{"compound": "Ba3O4P2Se4", "space_group": "P-1, No. 2", "system": "n-type carriers", "method": "HSE06 with spin–orbit coupling", "Seebeck coefficient S at T = 900 K and doping concentration 1e+18 cm⁻³ [μV K⁻¹]": -626, "Seebeck coefficient S at T = 900 K and doping concentration 1e+19 cm⁻³ [μV K⁻¹]": -428, "Seebeck coefficient S at T = 900 K and doping concentration 1e+20 cm⁻³ [μV K⁻¹]": -231, "Seebeck coefficient S at T = 900 K and doping concentration 1e+21 cm⁻³ [μV K⁻¹]": -49}
{"compound": "MoS2Se2W", "space_group": "P3m1, No. 156", "system": "at 300 kelvin", "method": "r²SCAN+rVV10", "median phonon group velocity (heat-carrying modes, κ_max direction) [km/s]": 2.5, "median phonon lifetime (heat-carrying modes, κ_max direction) [ps]": 45}
{"compound": "Na2SeO4", "space_group": "Fddd", "system": "holes", "method": "HSE06 with spin–orbit coupling", "remark": "The holes are so heavy that they may hop rather than move in bands, which the calculation assumes", "Seebeck coefficient S at T = 300 K and doping concentration 1e+18 cm⁻³ [μV K⁻¹]": 773, "Seebeck coefficient S at T = 300 K and doping concentration 1e+19 cm⁻³ [μV K⁻¹]": 575, "Seebeck coefficient S at T = 300 K and doping concentration 1e+20 cm⁻³ [μV K⁻¹]": 377, "Seebeck coefficient S at T = 300 K and doping concentration 1e+21 cm⁻³ [μV K⁻¹]": 180}
{"compound": "ZrS3 (zirconium trisulphide)", "space_group": "P21/m, No. 11", "method": "r²SCAN+rVV10", "remark": "without LO-TO splitting", "highest Γ-point phonon frequency [1/cm]": 538, "lab value": "highest zone-centre phonon = 525 cm⁻¹ (Raman)"}